LiCN in Pnma by PBEsol => lattice constant a 8.669 Å, lattice constant b 3.657 Å, lattice constant c 6.581 Å, density 1.049 g/cm³, mean distance to the nearest neighbour 1.466 Å; vs observed: a = 8.73, b = 3.73, c = 6.52 Å (diffraction, on the paper's own axes), density = 1.025 g/cm³ (orthorhombic)
Al4N3P in Cm by PBEsol (remark: without LO-TO splitting) => highest zone-center phonon frequency 642 cm-1
B2 PdMn in Pm-3m, (111) biaxial strain, ε = -1% by PBEsol (remark: not the ground state) => net magnetic moment 2.18 μB/atom
C4H8N2OS in P2_1/c by HSE06+D3(BJ) => lowest optical phonon at the zone centre (negative if imaginary) 32.59 cm⁻¹
AlPtNiRu in F-43m by SOGGA (remark: without LO-TO splitting) => highest zone-center phonon frequency 282 cm-1
SnCuSr in P6_3/mmc by HSE06 => volume 27.7 Å³/atom
KAcCl4 in Imma by HSE06 => formation energy -2.48 eV/atom
FeMoTi6 in I4/mmm by HSE06 => theoretical band gap 0.00 eV
Au8Li3 in C2/m, same cell size and shape as Pd3Au8 by r2SCAN => density of states within about 0.4 eV of the Fermi level 0.247 states/eV per atom
In4HgP4Te in R3m by r2SCAN => lattice constant a 4.234 Å, lattice constant c 52.94 Å, density 5.524 g/cm³, mean distance to the nearest neighbour 2.573 Å
TaZrSc2N4 in P2/m, ε_[001] = +2.25%, uniaxial by TASK => density of states within about 0.2 eV of the Fermi level 0.254 states/eV per atom
InAlSe3 in Cmc21, +3% biaxial strain in the (010) plane, other dimensions held by rev-vdW-DF2 => energy relative to the unstrained cell 15.41 meV/atom, mean in-plane stress, positive in tension 3.008 GPa
HfIn2MgN4 in P2/m by PET-MAD-S 1.6 (machine-learned potential) => volume 11.8 Å³/atom
NiAu2Cr in I-4m2, -3.6% strain along the [110] axis, no transverse cell relaxation by PBEsol => net magnetic moment 0.00 μB/atom
AlRuCo3Ti3 in C222_1 by r2SCAN => volume 13.2 Å³/atom
AlMn2B2 MAB phase, (100) biaxial strain, ε = -1.2% by optPBE-vdW => density of states within about 0.2 eV of the Fermi level 0.525 states/eV per atom, spin polarisation near the Fermi level 8.63 %, largest spin moment on one atom 0.262 μB, energy relative to the unstrained cell 3.991 meV/atom, mean in-plane stress, positive in tension -5.801 GPa; vs observed: unstrained AlMn2B2 (Cmmm): ordered moment = 0.71 μB (for Mn, at 1.6 K, by neutron diffraction)
In5Te6 in C2/m, (010) biaxial strain, ε = -1.5% by r2SCAN => density of states within about 0.4 eV of the Fermi level 0.291 states/eV per atom, energy relative to the unstrained cell 3.239 meV/atom, mean in-plane stress, positive in tension -1.100 GPa
Cu3NiCo4 in R-3m by EAM (force field) => volume 11.3 Å³/atom
InCuSb in I4mm by LDA+SOC (remark: doubtful) => mean Fermi velocity 8.547 10⁵ m/s
CuTiHf in Cmmm by PET-OMat-S (machine-learned potential) => bulk modulus 113 GPa
C4H10N4Se2 in P-1, P = 4 GPa by HSE06+D3 => theoretical smallest direct gap 3.922 eV, hole mass (harmonic mean over directions) 1.422 m_e
MnBaCO3F2 in P6_3/m, FM ordering by HSE06 => theoretical band gap 5.49 eV
PdPtCoSi3 in P4mm, P = 20 GPa by r2SCAN => lattice constant a 2.813 Å, lattice constant c 8.989 Å, density 10.38 g/cm³, mean distance to the nearest neighbour 2.453 Å
Sn2MgBr6 in C2/m by HSE06 => mean electron effective mass 0.49 m_e
Hg3Pb4S6Se in R3m, same cell size and shape as Cd4Hg3S6Se by r2SCAN => theoretical band gap 0.27 eV
SnTi2ZrS8 in C2/m by GFN1-xTB (tight binding) => theoretical band gap 0.00 eV
C14H4S12 in P2_1, ε_[100] = -1.6%, uniaxial by DD-r2SCANH => theoretical smallest direct gap 2.966 eV
AlHfGe in Cmcm, (001) biaxial strain, ε = -1.5% by PBEsol => volume 17.2 Å³/atom
Co4MgCa in F-43m, +1.5% strain along the [001] axis, no transverse cell relaxation by PBEsol+DMFT => largest lasting moment of a d shell in the paramagnet 0.729 μB, largest instantaneous moment of a d shell 1.528 μB, mass enhancement of the quasiparticles 2.470
CuEuSF in P4/nmm by PBEsol => formation energy -2.09 eV/atom
ordered Ga0.125Sc0.875N in R-3m by r2SCAN => formation energy -1.95 eV/atom
orthorhombic CrLaO3 by PBEsol (remark: not the ground state) => largest spin moment on one atom 2.690 μB; vs observed: ordered moment = 2.8 μB (powder, for Cr, neutron diffraction)